Computed values

| Compound | Space group | Case | Functional | Remark | Volume [Å³/atom] | measured |
|---|---|---|---|---|---|---|
| Ni2SnSb | P-6m2 | +1.5% biaxial strain in the (11-20) plane | MS1 | - | 16.9 | - |
| CuMoNb₂ | P4/mmm | - | LDA | - | 15.1 | - |
| Bi₃InS₆ | R3m | 1.5 GPa | HSE06+D3 | - | 24.2 | - |
| Ru3Mo4 | I4/mmm | - | HSEsol | - | 14.5 | - |
| Lu6UO12 | R-3 | - | PBEsol | - | 13.2 | - |
| rocksalt cobaltous oxide | - | -1.6% isotropic strain within the (110) plane | PBEsol | not the ground state | 9.0 | unstrained CoO (Fm-3m): volume 9.65 Å³/atom (diffraction) |
| MgZrZn | P4/nmm | - | r2SCAN | - | 19.5 | - |
| tin(II) oxide | Pmn2₁ | -0.5% isotropic strain within the (100) plane | r2SCAN+rVV10 | - | 18.7 | unstrained SnO (P4/nmm): volume 17.48 Å³/atom (diffraction) |
| Heusler Co₂FeGa | - | - | PBEsol | - | 11.2 | volume 11.80 Å³/atom (diffraction) |
| MgZn3Te4 | P-43m | - | PET-OMat-S (machine-learned potential) | - | 30.8 | - |
| BaAg2 | P6/mmm | - | HSE03 | - | 30.6 | BaAg2 (Imma): volume 28.16 Å³/atom (diffraction) |
| IrRu | P3̄m1 | - | MACE-MPA-0 (machine-learned potential) | - | 14.1 | - |
| C₂₈H₂₆Sn₂ | P1̄ | - | HSE06+D3 | - | 10.8 | - |
| orthorhombic potassium metaaluminate | - | - | LDA | - | 13.5 | volume 14.35 Å³/atom (diffraction) |
| AuPbY | P6₃/mmc | - | HSE12s+SOC | - | 24.4 | AuPbY (F-43m): volume 25.39 Å³/atom (diffraction) |
| As₂Ba₅OSe | P4/mmm | - | PBEsol | - | 33.4 | - |